DFT results

DFT-PBEsol predicts that In2Ga2AlP5 (R3m) has a unit-cell parameter a of 3.972 Å, a c-axis length of 48.80 Å, a theoretical density of 4.117 g/cc and a ⟨d_NN⟩ of 2.391 Å. r²SCAN+D3(BJ) gives CuTe2I (P21/c, no. 14) a unit-cell parameter a of 8.644 Å, a length of lattice vector b of 5.029 Å, a c-axis length of 12.84 Å, a theoretical density of 5.897 g/cc, a ⟨d_NN⟩ of 2.557 Å and a cell angle beta (conventional cell) of 116.0 deg. As measured, it has a = 8.665, b = 4.914, c = 16.496 Å (single crystal, 293 K, single-crystal X-ray diffraction, on the paper's own axes). DFT-PBEsol gives MoW4 (R-3m, no. 166) (+2% biaxial strain in the (0001) plane) a unit-cell parameter a of 4.542 Å, a c-axis length of 13.43 Å, a theoretical density of 17.27 g/cc, a ⟨d_NN⟩ of 2.684 Å, a minimum first-shell coordination distance d_min of W of 2.682 Å and a largest W–ligand distance in the first coordination shell of 2.773 Å. PBE+U gives FeVTb2O6 (P21/c, no. 14) a unit-cell parameter a of 5.345 Å, a length of lattice vector b of 5.674 Å, a c-axis length of 9.367 Å and a cell angle beta (conventional cell) of 124.6 deg. r²SCAN+D3(BJ) gives HfSn3S8 (P-4m2) a unit-cell parameter a of 4.230 Å, a c-axis length of 15.05 Å, a theoretical density of 4.877 g/cc, a ⟨d_NN⟩ of 2.467 Å, a minimum first-shell coordination distance d_min of Hf of 2.422 Å and a largest Hf–ligand distance in the first coordination shell of 2.422 Å. DFT-PBEsol gives AlGaLa2O6 (P4/mmm, no. 123) (at 5 GPa) a unit-cell parameter a of 3.792 Å, a c-axis length of 7.584 Å, a theoretical density of 7.166 g/cc, a ⟨d_NN⟩ of 2.035 Å, a minimum first-shell coordination distance d_min of La of 2.668 Å and a largest La–ligand distance in the first coordination shell of 2.695 Å. DFT-PBEsol gives TaTiSi4 (Amm2, no. 38) (-0.5% uniaxial strain along [010]) a unit-cell parameter a of 3.578 Å, a length of lattice vector b of 3.510 Å, a c-axis length of 13.60 Å, a theoretical density of 6.632 g/cc, a ⟨d_NN⟩ of 2.500 Å and a minimum first-shell coordination distance d_min of Ta of 2.606 Å. DFT-PBEsol predicts that NbTiPb2O6 (Pmm2, no. 25) has a unit-cell parameter a of 3.988 Å, a length of lattice vector b of 7.971 Å, a c-axis length of 3.987 Å, a theoretical density of 8.530 g/cc and a ⟨d_NN⟩ of 2.099 Å. DFT (r2SCAN) gives Pt2ThGe2 (P4/nmm, no. 129) a unit-cell parameter a of 4.387 Å, a c-axis length of 9.901 Å, a theoretical density of 13.37 g/cc, a ⟨d_NN⟩ of 2.646 Å, a minimum first-shell coordination distance d_min of Pt of 2.455 Å and a largest Pt–ligand distance in the first coordination shell of 2.551 Å. DFT-PBE gives Fe4O5 (Cmcm, no. 63) (remark: not the ground state) a unit-cell parameter a of 2.857 Å, a length of lattice vector b of 9.791 Å, a c-axis length of 13.04 Å, a theoretical density of 5.524 g/cc and a ⟨d_NN⟩ of 2.025 Å. When Fe4O5 (Cmcm) is measured, a = 2.891, b = 9.802, c = 12.58 Å (orthorhombic, N=3 member, X-ray diffraction, on the paper's own axes). DFT-PBE gives In4PAs3 (Pmm2, no. 25) a unit-cell parameter a of 4.336 Å, a length of lattice vector b of 8.685 Å, a c-axis length of 6.124 Å, a theoretical density of 5.149 g/cc, a ⟨d_NN⟩ of 2.634 Å and a minimum first-shell coordination distance d_min of P of 2.596 Å. PBE+U gives Zn4CrGaO7 (P63/mmc) a unit-cell parameter a of 3.251 Å and a c-axis length of 33.27 Å. DFT (r2SCAN) gives Pd3Pt3GeSi2 (P-62m, no. 189) a unit-cell parameter a of 6.447 Å, a c-axis length of 3.709 Å, a theoretical density of 12.85 g/cc, a ⟨d_NN⟩ of 2.448 Å, a minimum first-shell coordination distance d_min of Pd of 2.558 Å and a largest Pd–ligand distance in the first coordination shell of 2.931 Å. DFT (r2SCAN) predicts that Zn5Se3Te2 (Imm2, no. 44) (-1% uniaxial strain along [001]) has a unit-cell parameter a of 4.154 Å, a length of lattice vector b of 20.78 Å, a c-axis length of 5.761 Å, a theoretical density of 5.469 g/cc, a ⟨d_NN⟩ of 2.486 Å and a minimum first-shell coordination distance d_min of Zn of 2.449 Å. DFT-PBEsol gives ilmenite cadmium titanate (-2% biaxial strain in the (0001) plane) a unit-cell parameter a of 5.137 Å, a c-axis length of 15.16 Å, a theoretical density of 5.990 g/cc, a ⟨d_NN⟩ of 1.937 Å, a minimum first-shell coordination distance d_min of Cd of 2.203 Å and a largest Cd–ligand distance in the first coordination shell of 2.397 Å. Measurements on unstrained CdTiO3 (E2_2 (ilmenite type), R-3) find a = 5.26, c = 14.94 Å. Measurements on unstrained CdTiO3 (ilmenite, R-3) find a density of 5.8 g/cm³. DFT-PBEsol predicts that PdLi (P-6m2, no. 187) has a unit-cell parameter a of 2.741 Å, a c-axis length of 4.143 Å, a theoretical density of 6.982 g/cc and a ⟨d_NN⟩ of 2.607 Å. Measurements on it find a = 2.767, c = 4.149 Å (diffraction).